formula	symmetry	case	functional	volume [Å³/atom]	experimental value
Pb	Fm-3m, No. 225	-	PET-OMAD-S (machine-learned potential)	30	volume = 30.32 Å³/atom (diffraction)
ordered Zn0.5Cd0.5O	P4/mmm, No. 123	-	PET-OMat-S (machine-learned potential)	12	-
PbGeC2	P-4m2, No. 115	-2% uniaxial strain along [110]	r²SCAN	15	-
ordered Ta0.5Nb0.5W	F-43m, No. 216	-	PBE+SOC	17	-
ordered Sn0.25Ge0.75	P3m1, No. 156	+1% biaxial strain in the (11-20) plane	DFT-LDA	25	-
TaCSi	P3212, No. 153	-	PET-OMat-S (machine-learned potential)	12	-
K5NBr2	P4/mmm, No. 123	-	GGA-PBE	35	-
ordered ScIn0.5Al0.5O3	R3, No. 146	+1% biaxial strain in the (0001) plane	GGA-PBE	11	-
ordered ZnSe0.5S0.5	P-4m2, No. 115	-	GGA-PBE	22	-
Ag	R-3m, No. 166	at 8 GPa	GGA-PBEsol	16	Ag (Fm-3m) at ambient pressure: volume = 16.87 Å³/atom (diffraction)
titanium tantalum carbide TiTaC2	P4/mmm, No. 123	-	GGA-PBE	11	-
ordered Sn0.5Ge2Si0.5N4	C2/m, No. 12	+2.4% biaxial strain in the (010) plane	PET-OMAD-S (machine-learned potential)	11	-
ordered Hf0.25Zr0.75Se2	P-4m2, No. 115	-	MACE-MPA-0 (machine-learned potential)	24	-
In	Fm-3m	-	r²SCAN	26	In (I4/mmm): volume = 26.14 Å³/atom (diffraction)
SnSi5C6	P3m1, No. 156	-	GGA-PBE	11	-
ordered Sn0.5Ge0.5	P63mc, No. 186	+1.2% uniaxial strain along [0001]	DFT-LDA	27	-
SnPb2Ge3	I-4m2	-	PET-MAD-S 1.6 (machine-learned potential)	31	-
Al6P5As	P3m1, No. 156	at 2 GPa	GFN1-xTB (tight binding)	21	-
GeTiO4	P-3m1	+1.5% uniaxial strain along [11-20]	rigid-ion Morse (force field)	22	-
barium zirconium titanium oxide Ba2Zr2Ti3O12	R-3, No. 148	-	PET-OMat-S (machine-learned potential)	13	-
WMoS3Se	P3m1	-1.5% biaxial strain in the (0001) plane	PBE+D3(BJ)	17	-
ordered InGa0.5Al0.5S3	P-6m2, No. 187	at 1.5 GPa	PET-OMat-S+D3(BJ) (machine-learned potential)	20	-
ZrSn3S6Te2	Cm, No. 8	-	GGA-PBE	27	-
Ge	-	-	GGA-PBEsol	23	volume = 22.64 Å³/atom (298 K, diffraction)